Simulation summary

compound	space group	system	method	remark	top zone-centre optical mode [cm^-1]	measured
ScYO4	Cm	-	PET-OMat-S+D3(BJ) (machine-learned potential)	without LO-TO splitting	884	-
CaTi2O5	C2	-	DFT (PBEsol)	without LO-TO splitting	834	-
GaSb3Se4Te2	R3m	biaxial ε_∥ = -0.8%, (0001) plane	r2SCAN+rVV10	without LO-TO splitting	209	-
Mo3V	Cmcm	-	MACE-MPA-0 (machine-learned potential)	without LO-TO splitting	279	-
LiAsCO	Cmcm	-	HSE06+D3(BJ)	without LO-TO splitting	1861	-
CsScS2	P6_3/mmc	uniaxial [1-100] strain of -4.5%	rVV10	without LO-TO splitting	361	-
Pd7Hg	Fm-3m	-	PET-MAD-S 1.6 (machine-learned potential)	without LO-TO splitting	213	-
Nb5Al3	Cmmm	at the lattice parameters of Nb5In3	PET-MAD-S 1.6 (machine-learned potential)	without LO-TO splitting	263	-
scheelite-type ScVO4	I4_1/a	-	r2SCAN meta-GGA	without LO-TO splitting	839	highest zone-centre phonon 826.1 cm⁻¹ (powder, Raman)
Au3InSnBi	R3	+3.6% shear strain between [11-20] and [1-100]	DFT (PBEsol)	without LO-TO splitting	152	-
rock-salt CsF	-	-	DFT (PBEsol)	without LO-TO splitting	118	CsF (Fm-3m): highest zone-centre phonon 127 cm⁻¹ (film, far-infrared transmission)
TiRh2In	P4/mmm	-	PET-MAD-S 1.6 (machine-learned potential)	doubtful: it relaxed to a cell whose proportions differ from the given one's by over 8%; without LO-TO splitting	269	-
AgBi3S6	P-1	+1.6% uniaxial strain along [010]	optPBE-vdW	without LO-TO splitting	300	-
Li6PO5F	F-43m	-	SOGGA	without LO-TO splitting	1027	-
ordered In0.6Al0.4P0.4As0.6	R3m	-	DFT (PBEsol)	without LO-TO splitting	426	-
BaSrAs2	P-6m2	-	vdW-DF3-opt1	without LO-TO splitting	195	-
LiIrSe2	R-3m	+3% biaxial strain in the (11-20) plane	DFT (PBEsol)	without LO-TO splitting	216	-
MgTe	R-3m	+2% [11-20] uniaxial strain, lateral dimensions fixed	vdW-DF	without LO-TO splitting	232	-
rock-salt GaN	Fm-3m	-3% biaxial strain in the (111) plane, other dimensions held	HSE06 hybrid DFT	without LO-TO splitting	340	unstrained GaN (F-43m): highest zone-centre phonon 552 cm⁻¹
ordered Ga0.5Al0.5N	Cm	uniaxial [100] strain of +0.75%	r2SCAN meta-GGA	without LO-TO splitting	720	-
Y3ScIr4	P4/mmm	-	PET-OMat-S (machine-learned potential)	without LO-TO splitting	288	-
CsPbIrH6	P3m1	-	DFT (PBEsol)	without LO-TO splitting	2026	-
stannite-type Cu2CdSnSe4	-	biaxial ε_∥ = -2.4%, (100) plane	DFT (PBEsol)	without LO-TO splitting	229	-
TlSnBr3	R-3	-	DFT-LDA	doubtful: it relaxed to a cell whose proportions differ from the given one's by over 8%; without LO-TO splitting	147	-
Ca2RhCuN	P4/mmm	-	PET-OMat-S (machine-learned potential)	without LO-TO splitting	782	-
ScSbS3	R3c	-	r2SCAN meta-GGA	without LO-TO splitting	354	-
LiZnCl3	Cmc2_1	-	r2SCAN+D3(BJ)	without LO-TO splitting	336	-
Sn2PbSi5	P-42m	on the lattice of Sn2GeSi5	SevenNet-0 (machine-learned potential)	without LO-TO splitting	457	-
PdC2	Pa-3	-	SevenNet-l3i5 (machine-learned potential)	without LO-TO splitting	1516	-
W2MnCr3	Amm2	-	MACE-MPA-0 (machine-learned potential)	without LO-TO splitting	283	-
Ga3BP4	Pmm2	-	PET-MAD-S 1.6 (machine-learned potential)	without LO-TO splitting	649	-
Ga3AlP2Sb2	P3m1	-2% uniaxial strain along [11-20]	r2SCAN meta-GGA	without LO-TO splitting	430	-